DFT results

Co$_7$GeSi$_6$ (P4/mmm, No. 123) by vdW-DF2 → magnetic moment per atom 0.25 μB/atom
HfMoSn2Se8 (C2/m), -0.75% biaxial strain in the (010) plane by r2SCAN+rVV10 → magnetic moment per atom 0.16 μB/atom
V2Pt2S6TeSe (P1) by r2SCAN+D3(BJ) → magnetic moment per atom 0.17 μB/atom
Fe$_3$Ir (P4/mmm, No. 123), +3.6% biaxial strain parallel to (001), zero out-of-plane strain by LDA → magnetic moment per atom 2.20 μB/atom
perovskite-type Mn$_4$C (Pm-3m, No. 221) by r2SCAN → magnetic moment per atom 2.46 μB/atom
PrSCl (P4/nmm, No. 129), +2.4% shear, axes [110] and [001] by B3LYP → magnetic moment per atom 0.67 μB/atom
Co$_3$FeNi$_4$ (Cm, No. 8) by HISS → magnetic moment per atom 1.52 μB/atom
Mn2PtPd (Pmmm) by N12 (remark: not the ground state) → magnetic moment per atom 2.11 μB/atom
oxyvanite (trivanadium pentoxide), at 5 GPa by GAM → magnetic moment per atom 0.62 μB/atom
Ba$_2$PrRuO$_6$ (I4/mmm, No. 139) by mBEEF → magnetic moment per atom 0.35 μB/atom
iron oxychloride (P2/c, No. 13) by LDA+U → magnetic moment per atom 0.00 μB/atom
MnIr3Al2 (P-3m1), at 15 GPa by PBEsol+SOC → magnetic moment per atom 0.66 μB/atom
Mn$_3$NbZn$_8$ (P3m1, No. 156), at 10 GPa by vdW-DF2 (remark: doubtful: the result may owe much to the strain of another method's geometry) → magnetic moment per atom 0.55 μB/atom
Co$_4$PtNi$_3$ (C2/m, No. 12), -2.25% biaxial strain parallel to (100), zero out-of-plane strain by r2SCAN → magnetic moment per atom 1.21 μB/atom
CoSnF$_6$ (R-3, No. 148) by N12 → magnetic moment per atom 0.38 μB/atom
C$_{14}$H$_8$Fe$_2$N$_6$O$_4$S$_4$ (P-1, No. 2), at 8 GPa by TM → magnetic moment per atom 0.05 μB/atom
EuNiSi$_3$ (I4mm, No. 107), lattice fixed to that of EuNiGe$_3$ by BEEF-vdW → magnetic moment per atom 1.34 μB/atom
CMn2 (C2/m), spins up-up-down-down by AM05 → magnetic moment per atom 0.00 μB/atom
MnNF (Pmn21), at 8 GPa by LAK → magnetic moment per atom 0.00 μB/atom
HfZrVS6 (P3m1) by LDA → magnetic moment per atom 0.11 μB/atom
beta-O (R-3m), +1% biaxial strain in the (0001) plane by LDA → magnetic moment per atom 1.00 μB/atom
inverse Heusler Mn$_2$CoGe (F-43m, No. 216), -2.25% biaxial strain parallel to (001), zero out-of-plane strain by r2SCAN-L (remark: doubtful) → magnetic moment per atom 0.75 μB/atom [measured: unstrained Mn2CoGe (F-43m): saturation moment per atom 0.7475 μB (polycrystal, 5 K, SQUID)]
Fe$_2$PdNi$_6$ (C2/m, No. 12) by PBEsol → magnetic moment per atom 1.06 μB/atom
Nb6Fe7 (R-3m), at 8 GPa by r2SCAN → magnetic moment per atom 0.85 μB/atom
CoNiFe6 (Cmmm) by HSE06 → magnetic moment per atom 2.39 μB/atom
RuFeP$_2$ (P2$_1$/m, No. 11), +1% biaxial strain parallel to (001), zero out-of-plane strain by PBEsol → magnetic moment per atom 0.07 μB/atom
CeLi$_2$In (P4/mmm, No. 123), P4/mmm-type order, 67% pairs of dissimilar atoms by AM05+SOC → magnetic moment per atom 0.28 μB/atom
Ti$_2$VS$_2$Se$_4$ (P3m1, No. 156) by LDA → magnetic moment per atom 0.04 μB/atom
V$_3$Nb$_3$Ge$_2$Si (P-62m, No. 189) by PBEsol → magnetic moment per atom 0.29 μB/atom
Co$_7$Ni$_2$Cu (P3m1, No. 156), at 4 GPa by r2SCAN → magnetic moment per atom 1.38 μB/atom
MnVB6 (Cm) by HSE06 → magnetic moment per atom 0.21 μB/atom
chromium nitride (I4/mmm, No. 139), uniaxial strain ε = -3% along [100] by HSE06 → magnetic moment per atom 0.00 μB/atom